Computed values

Calculations on Hg1 Pb4 Se3 Te2 (#160) with r²SCAN+rVV10+SOC (remark: doubtful: the cells may differ in a second way, such as a distortion that only some of them made, so their differences needn't come from the stated change) yield a calculated band gap of 0.4 eV.

Calculations on Hf1 O3 Sn1 (#160) (relaxed from R3m) with PBEsol yield an energy of formation of -2.6 eV per atom.

With r2SCAN, we obtain for Al1 As1 Ga4 Sb4 (#119) an energy of formation of -0.3 eV per atom.

Calculations on AlSb (aluminum antimonide) (#194) ((0001) biaxial strain, ε = +2%) with LDA (remark: without LO-TO splitting) yield a top optical phonon of 301 cm⁻¹. In the lab, unstrained AlSb (F-43m) shows a highest zone-centre phonon of 319 cm⁻¹ (infrared reststrahlen reflectivity).

With MS-PBEl, we obtain for Ge2 Pd6 S1 (#189) a density of states within about 0.2 eV of the Fermi level of 0.365 states/eV per atom.

Calculations on Ge1 Pb1 (#156) with r2SCAN yield a lowest optical phonon at the zone centre (negative if imaginary) of 22.70 cm⁻¹.

Calculations on Rh2In2Sn (P-3m1) with PBEsol yield a density of states within about 0.2 eV of the Fermi level of 0.435 states/eV per atom, a shear modulus (Hill average) of 54.68 GPa, a Young's modulus (Hill average) of 144.8 GPa, an elastic constant C11 of 208.0 GPa, an elastic constant C12 of 104.8 GPa and an elastic constant C13 of 96.12 GPa.

With r²SCAN+D3(BJ), we obtain for Ga3 In1 Te10 (#8) a volume of 33 Å³ per atom.